| crystal | space group | case | experimental value | functional | result |
|---|---|---|---|---|---|
| TiAl$_2$MgN$_4$ | P$\bar{6}$m2 | - | - | DFT (PBEsol) | C$_{44}$ 127.0 GPa; highest zone-center phonon frequency of the computed cell 764.3 1/cm; Voigt-Reuss-Hill Poisson ratio ν$_{VRH}$ 0.305; aggregate compressional wave velocity V$_P$ 9.228 km/s; v$_t$ (polycrystal) 4.888 km/s; Debye temperature from elastic constants 735.6 K |
| Cd$_2$AsI | P3m1 | sheet, 1 ML | - | PBE+D3(BJ) | electron affinity χ 3.8 eV |
| SnAgSc | P$\bar{6}$2m | point defect $\mathrm{Pb_{Ag}}$, dopant: Pb, 16.7% | - | r2SCAN meta-GGA | unit-cell parameter c 4.264 Å; ⟨d$_{NN}$⟩ (dopant site, 12-fold coordination) 3.229 Å; relative change in volume per atom 4.600 % |
| MoHfN$_2$ | P$\bar{6}$m2 | point defect $\mathrm{Nb_{Hf}}$, on 1 of 9 sublattice sites | - | r2SCAN meta-GGA | average DOS within approximately ±0.4 eV of the Fermi level 0.274 states/eV per atom |
| wurtzite-derived magnesium germanium nitride | - | - | MgGeN2 (Pna21): band gap = 4.28 eV (film, optical transmittance) | AM05 | computed minimum vertical band gap 2.826 eV |
| Al$_2$O$_3$ (alumina) | R$\bar{3}$ | - | Al2O3 (hR10, R-3c): band gap = 8.7 eV (ceramic, >99% purity) | DFT-LDA | computed energy gap 5.5 eV |
| Al$_3$Ga$_3$P$_4$As$_2$ | Pmm2 | - | - | DFT (PBE) | a 3.949 Å; unit cell dimension b 3.950 Å; unit-cell parameter c 16.74 Å |
| NbNi3 | Pmmn | (100) surface, 6.3 Å film | - | PET-OMat-S (machine-learned potential) | surface energy 2.2 J/m² |
| Co (cobalt) | - | (0001) film, approx. thickness 14 Å, Ni instead of the outermost Co | - | DFT (PBEsol) | work function φ 5.0 eV |
| alpha-PtO2 | P-3m1 | sheet, 2 layers | - | DFT (PBEsol) | IP 6.9 eV |
| Si2CGe | Pmn21 | - | - | DFT (PBE) | formation energy from the elements 0.3 eV atom⁻¹ |
| Cu (copper) | - | (001) film, approx. thickness 7 Å, Sn instead of the outermost Cu | - | DFT (PBE) | average DOS within approximately ±0.2 eV of the Fermi level 0.283 states/eV per atom |